Simulation summary

rock-salt VC (Fm-3m, cubic)
functional: GGA-PBEsol
mean atomic volume: 8.7 Å³ per atom
experimental value: volume 9.14 Å³/atom (diffraction)

YSc4GaN6 (Cmmm), +0.8% biaxial strain in the (010) plane
functional: r²SCAN
mean atomic volume: 11.9 Å³ per atom

Sr2HfTiO6 (strontium hafnium titanium oxide) (Amm2, orthorhombic)
functional: GGA-PBE
mean atomic volume: 13.4 Å³ per atom

Zn2InAl3O8 (R-3m), at 4 GPa
functional: GGA-PBE
mean atomic volume: 10.4 Å³ per atom

SnSi3C4 (P3m1), +3% biaxial strain in the (0001) plane
functional: GFN1-xTB (tight binding)
mean atomic volume: 12.3 Å³ per atom

Pt-Fe-Co-Ni compound PtFeCo3Ni3 (P4mm, tetragonal)
functional: PET-OMat-S (machine-learned potential)
mean atomic volume: 11.6 Å³ per atom

Sn2F3I (Cmcm, orthorhombic), +1% uniaxial deformation along [100]
functional: GGA-PBEsol
mean atomic volume: 21.8 Å³ per atom
experimental value: unstrained Sn2F3I (Cmcm): volume 22.97 Å³/atom (diffraction)

LaYAl2O6 (lanthanum yttrium aluminum oxide) (R32, rhombohedral), +1.5% (10-10) biaxial strain
functional: MACE-MPA-0 (machine-learned potential)
mean atomic volume: 11.0 Å³ per atom

Co3IrSi8 (cobalt iridium silicide) (Cmmm, orthorhombic)
functional: GFN1-xTB (tight binding)
mean atomic volume: 14.4 Å³ per atom

MnFeCo6 (P4/mmm), -1.6% uniaxial strain along [110]
functional: MACE-MPA-0 (machine-learned potential)
mean atomic volume: 11.2 Å³ per atom

Li2Bi2Se3S (Imm2, orthorhombic)
functional: DFT-LDA
mean atomic volume: 22.5 Å³ per atom

CePd2Si2 (cerium palladium silicide) (I4/mmm, tetragonal), -1.6% (001) biaxial strain
functional: PET-OMat-S (machine-learned potential)
mean atomic volume: 17.4 Å³ per atom

ordered MoSe0.75Te1.25 (Pm, monoclinic), +1% (001) biaxial strain
functional: PBE+D3(BJ)
mean atomic volume: 23.0 Å³ per atom

ordered Ga1.5Al0.5O3 (R3, rhombohedral), +2% (0001) biaxial strain
functional: GFN1-xTB (tight binding)
mean atomic volume: 10.6 Å³ per atom

Ni-In-Ga-Sn compound Ni4InGaSn2 (Pmmm, orthorhombic)
functional: GGA-PBEsol
mean atomic volume: 14.6 Å³ per atom

rock-salt BaO, pressure: 4 GPa
functional: rigid-ion Morse (force field)
mean atomic volume: 19.6 Å³ per atom

BiCoS3 (bismuth cobalt sulfide) (P4mm, tetragonal), -1% uniaxial deformation along [001]
functional: GGA-PBEsol
mean atomic volume: 19.4 Å³ per atom

ordered Cd0.25Zn0.75S (P3m1, trigonal), -2.4% uniaxial deformation along [1-100]
functional: PET-OMat-S (machine-learned potential)
mean atomic volume: 21.4 Å³ per atom

Ni-Hg-Sn compound Ni4Hg3Sn3 (P2/m, monoclinic), +0.75% (001) biaxial strain
functional: PET-OMat-S (machine-learned potential)
mean atomic volume: 18.4 Å³ per atom

ZrTiSiGe (Pm, monoclinic), +0.8% uniaxial deformation along [010]
functional: GGA-PBEsol
mean atomic volume: 16.5 Å³ per atom

Co-Fe compound CoFe (P-6m2, hexagonal)
functional: PET-OMat-S (machine-learned potential)
mean atomic volume: 10.0 Å³ per atom
experimental value: CoFe (Pm-3m): volume 11.66 Å³/atom (diffraction)

ordered ZnSe0.5Te0.5 (R3m, rhombohedral), +3% uniaxial deformation along [0001]
functional: SevenNet-0 (machine-learned potential)
mean atomic volume: 26.9 Å³ per atom

Na2Cd3Te4 (sodium cadmium telluride) (P-43m, cubic), pressure: 1.5 GPa
functional: PET-OMat-S (machine-learned potential)
mean atomic volume: 33.8 Å³ per atom

chalcopyrite ZnSnP2, +3% uniaxial deformation along [001]
functional: SevenNet-0 (machine-learned potential)
mean atomic volume: 23.5 Å³ per atom